DFT results

[r²SCAN+U+rVV10] MnSi2O6 (P-1): volume = 12 Å³/atom
[r2SCAN meta-GGA] Al3Co2 (P-3m1): volume = 13 Å³/atom
[r2SCAN meta-GGA] Pr3SbSe3 (R3c): volume = 28 Å³/atom
[r2SCAN meta-GGA] CsB4O6 (P21/c): volume = 14 Å³/atom
[r²SCAN+rVV10] Ga2Rh4CsGe2 (I4/mmm): volume = 20 Å³/atom
[r2SCAN meta-GGA] orthorhombic ZnSiN2 (Pna21): volume = 10 Å³/atom
[r2SCAN meta-GGA] RbNaLiTlF6 (P21/c): volume = 15 Å³/atom
[r2SCAN meta-GGA] AuOsTa2 (P4/nmm): volume = 17 Å³/atom
[r²SCAN+rVV10] Zn15Al (P-6m2): volume = 14 Å³/atom
[r2SCAN meta-GGA] InSc5N5 (P4/mmm): volume = 13 Å³/atom
[r2SCAN meta-GGA] Ga2CuDy2O7 (Pnnm): volume = 12 Å³/atom
[r2SCAN meta-GGA] VTiO4 (C2/m): volume = 12 Å³/atom
[r2SCAN meta-GGA] NbS2 (I4/mcm): volume = 23 Å³/atom
[HSE06+D3] Ca2Si (P63/mmc): volume = 30 Å³/atom
[r2SCAN meta-GGA] TcWTi8La8Sb6O48 (P312): volume = 14 Å³/atom
[HSEsol] B2SeS (R3m): volume = 15 Å³/atom
[r2SCAN meta-GGA] SmPt2Ge2 (P4/nmm): volume = 19 Å³/atom
[HSE06 hybrid DFT] Be3PbO4 (P-62c): volume = 10 Å³/atom
[r2SCAN meta-GGA] MoIr2 (Pnma): volume = 15 Å³/atom
[r²SCAN+rVV10] FeTiSi (Ima2), no spin: volume = 13 Å³/atom; vs measured: FeTiSi (Ima2): volume = 13.23 Å³/atom (diffraction)
[r2SCAN meta-GGA] Cd2Ni2Ti5 (I4/mmm): volume = 16 Å³/atom
[r²SCANh] Mo3Y2N6 (P63/mcm): volume = 12 Å³/atom
[r2SCAN meta-GGA] Cu7Se4 (Pnma): volume = 17 Å³/atom
[r²SCAN+rVV10] Y3O4 (P-3m1): volume = 17 Å³/atom